Simulation summary

| crystal | symmetry | theory | remark | result | measured |
|---|---|---|---|---|---|
| L12 YPd3 | #221 | vdW-DF3-opt2 | - | cell volume per atom 17.1 A^3/atom | volume = 16.89 Å³/atom (diffraction) |
| SrSn2Se4 | #43 | HSE06, corrected for spin-orbit coupling | it relaxed far from the starting structure | computed smallest direct gap 2.05 eV | - |
| AgAuTe4 | P2/c | PBE+D3 | - | single-crystal elastic constant C33 101 GPa; single-crystal elastic constant C44 18.9 GPa; single-crystal elastic constant C66 39.5 GPa | - |
| diopside (CaMgSi2O6) | C2/c | vdW-DF-cx | - | single-crystal elastic constant C33 259 GPa; single-crystal elastic constant C44 77.7 GPa; single-crystal elastic constant C66 74.5 GPa | - |
| rhombohedral Bi2Se3 | R-3m | revTPSS | - | computed smallest direct gap 0.54 eV | band gap = 0.27 eV (tetradymite, 298 K) |
| RbOs2O6 | #227 | BLYP | - | a-axis lattice constant 10.309 Å | a = 10.114 Å (β-pyrochlore) |
| Bi2I4O13 | P212121 | vdW-DF-cx | - | cell volume per atom 15.4 A^3/atom | volume = 15.62 Å³/atom (163 K, diffraction) |
| B11 TiAu | #129 | vdW-DF3-opt2 | - | E_f -0.46 eV per atom | - |